Calculations on Se substituting for O (next to 1 W) in WO3 (space group P63cm) (1 in 18) with DFT-HSE06 yield a length of lattice vector a of 7.362 angstrom, a unit cell dimension c of 7.745 angstrom, a mean shortest interatomic distance from the doping site of 2.453 angstrom and a ΔV_atom/V_atom of 1.464 %.
With DFT-r2SCAN, we obtain for Cu5Sc (space group F-43m, No. 216) a length of lattice vector a of 6.824 angstrom, a volumetric mass density of 7.581 g/cm³, an average nearest-neighbor distance ⟨d_NN⟩ of 2.542 angstrom and an average distance between Cu and its 6 nearest neighbours of 2.496 angstrom.
Calculations on WMoRhCo5 (space group Amm2) with DFT-PBEsol yield a length of lattice vector a of 4.088 angstrom, a unit cell dimension b of 5.152 angstrom, a unit cell dimension c of 8.828 angstrom, a volumetric mass density of 12.10 g/cm³, an average nearest-neighbor distance ⟨d_NN⟩ of 2.486 angstrom and an average distance between Rh and its 12 nearest neighbours of 2.553 angstrom.
With DFT-r2SCAN, we obtain for the In_Al defect (4-fold site) in NbHf2Al4C6 (space group R-3m, No. 166) (1 in 16) a length of lattice vector a of 3.297 angstrom, a unit cell dimension c of 48.95 angstrom, an average distance from the dopant site to its 4 nearest neighbors of 2.212 angstrom and a ΔV_atom/V_atom of 1.241 %.
Calculations on the Ge_Ga defect in zinc gallium selenide (space group P-42m, No. 111) (1 in 8) with DFT-r2SCAN yield a length of lattice vector a of 5.495 angstrom, a unit cell dimension c of 5.626 angstrom, an average distance from the dopant site to its 4 nearest neighbors of 2.545 angstrom and a ΔV_atom/V_atom of 1.133 %.
With DFT-PBEsol, we obtain for a (10-10) film of Ga3Co2RhZr3 (about 12 Å thick (on the ordered crystal's own axes)) a length of lattice vector a of 3.372 angstrom, a unit cell dimension b of 6.928 angstrom, an average nearest-neighbor distance ⟨d_NN⟩ of 2.528 angstrom and a distance between the outermost atomic planes of 10.39 angstrom.
With DFT-r2SCAN, we obtain for Sb substituting for P in InAl3N3P (space group Pm) (1 in 4) a length of lattice vector a of 5.638 angstrom, a unit cell dimension b of 3.389 angstrom, a unit cell dimension c of 5.890 angstrom, an average distance from the dopant site to its 4 nearest neighbors of 2.494 angstrom and a ΔV_atom/V_atom of 2.517 %.
Calculations on NaH3O2 (space group Pbca, No. 61) with HSE06+D3 yield a length of lattice vector a of 6.122 angstrom, a unit cell dimension b of 11.30 angstrom, a unit cell dimension c of 6.055 angstrom, a volumetric mass density of 1.839 g/cm³, an average nearest-neighbor distance ⟨d_NN⟩ of 1.206 angstrom and a mean interlayer distance of 5.652 angstrom. In the lab, it shows a = 6.213 Å (298.15 K, diffraction, on the paper's own axes) and a density of 1.72 g/cm³ (orthorhombic).
Calculations on the Al_V defect in α-VSr2O4 (space group I4/mmm, No. 139) (1 in 5) with DFT-r2SCAN yield a length of lattice vector a of 3.795 angstrom, a unit cell dimension c of 12.60 angstrom, an average distance from the dopant site to its 6 nearest neighbors of 1.926 angstrom and a ΔV_atom/V_atom of -0.756 %.
Calculations on the Sr_Ta defect (site 1 of 2) in triclinic bismuth tantalate (1 in 4) with DFT-HSE06 yield a length of lattice vector a of 5.384 angstrom, a unit cell dimension b of 8.206 angstrom, a unit cell dimension c of 7.686 angstrom, an average distance from the dopant site to its 6 nearest neighbors of 2.439 angstrom and a ΔV_atom/V_atom of 2.242 %.
With DFT-PBEsol, we obtain for NiCoPt2Pd (space group P4mm, No. 99) a length of lattice vector a of 2.679 angstrom, a unit cell dimension c of 18.43 angstrom, a volumetric mass density of 15.42 g/cm³, an average nearest-neighbor distance ⟨d_NN⟩ of 2.608 angstrom and an average distance between Pt and its 8 nearest neighbours of 2.623 angstrom.
Calculations on SnZrCa2S6 (space group P2_1/c, No. 14) with DFT-PBEsol yield a length of lattice vector a of 6.507 angstrom, a unit cell dimension b of 6.996 angstrom, a unit cell dimension c of 11.47 angstrom, a volumetric mass density of 3.701 g/cm³, an average nearest-neighbor distance ⟨d_NN⟩ of 2.586 angstrom and a conventional unit cell angle β of 124.0 degrees.
Calculations on GaInNAs (space group Cm, No. 8) with DFT-r2SCAN yield a length of lattice vector a of 13.83 angstrom, a unit cell dimension b of 3.732 angstrom, a unit cell dimension c of 6.545 angstrom, a volumetric mass density of 6.020 g/cm³, an average nearest-neighbor distance ⟨d_NN⟩ of 2.187 angstrom and a conventional unit cell angle β of 116.7 degrees.
With r2SCAN+rVV10, we obtain for W2STe3 (space group P31m, No. 157) a length of lattice vector a of 5.955 angstrom and a unit cell dimension c of 27.66 angstrom.
With DFT-PBEsol, we obtain for LaBaNO (space group R3m, No. 160) a length of lattice vector a of 3.775 angstrom and a unit cell dimension c of 18.84 angstrom.
With DFT-r2SCAN, we obtain for PdPtFe5Mn (space group Amm2, No. 38) a length of lattice vector a of 3.014 angstrom, a unit cell dimension b of 8.428 angstrom and a unit cell dimension c of 8.342 angstrom.
With DFT-HSE06, we obtain for a vanadium atom occupying a molybdenum lattice site in beta-hafnium molybdate (space group C2/c, No. 15) (1 in 8) a length of lattice vector a of 11.27 angstrom, a unit cell dimension b of 8.034 angstrom, a unit cell dimension c of 7.488 angstrom, an average distance from the dopant site to its 5 nearest neighbors of 1.819 angstrom and a ΔV_atom/V_atom of 0.177 %.
With DFT-r2SCAN, we obtain for Al4AgAu3La2 (space group P-4m2, No. 115) a length of lattice vector a of 4.459 angstrom, a unit cell dimension c of 10.50 angstrom, a volumetric mass density of 8.625 g/cm³, an average nearest-neighbor distance ⟨d_NN⟩ of 2.740 angstrom and an average distance between Ag and its 4 nearest neighbours of 2.614 angstrom.
Calculations on the Co_Cu defect (12-fold site) in Cu3Ag5 (space group C2/m, No. 12) (1 in 9) with DFT-r2SCAN yield a length of lattice vector a of 9.547 angstrom, a unit cell dimension b of 2.864 angstrom, a unit cell dimension c of 9.289 angstrom, an average distance from the dopant site to its 12 nearest neighbors of 2.691 angstrom and a ΔV_atom/V_atom of 0.247 %.
With r2SCAN+D3(BJ), we obtain for MoW2TaS8 (space group Cm, No. 8) a length of lattice vector a of 25.14 angstrom, a unit cell dimension b of 3.210 angstrom and a unit cell dimension c of 5.566 angstrom.
With DFT-r2SCAN, we obtain for Ti substituting for Cu in T′-La2CuO4 (space group I4/mmm) (1 in 5) a length of lattice vector a of 4.021 angstrom, a unit cell dimension c of 12.58 angstrom, an average distance from the dopant site to its 4 nearest neighbors of 1.946 angstrom and a ΔV_atom/V_atom of 1.152 %.
With DFT-r2SCAN, we obtain for D019 WIr3 (space group P63/mmc) a length of lattice vector a of 5.506 angstrom and a unit cell dimension c of 4.400 angstrom. When WIr3 (P63/mmc) is measured, a = 5.496, c = 4.39 Å (diffraction).
Calculations on the As_P defect in Ag2HPS4 (space group P1, No. 1) (1 in 4) with DFT-r2SCAN yield a length of lattice vector a of 5.575 angstrom, a unit cell dimension b of 5.628 angstrom, a unit cell dimension c of 6.338 angstrom, an average distance from the dopant site to its 4 nearest neighbors of 2.200 angstrom and a ΔV_atom/V_atom of 1.175 %.
With DFT-r2SCAN, we obtain for the Ca_Ga defect in IGZO (space group R3m, No. 160) (1 in 7) a length of lattice vector a of 3.329 angstrom, a unit cell dimension c of 25.98 angstrom, an average distance from the dopant site to its 5 nearest neighbors of 2.202 angstrom and a ΔV_atom/V_atom of 1.955 %.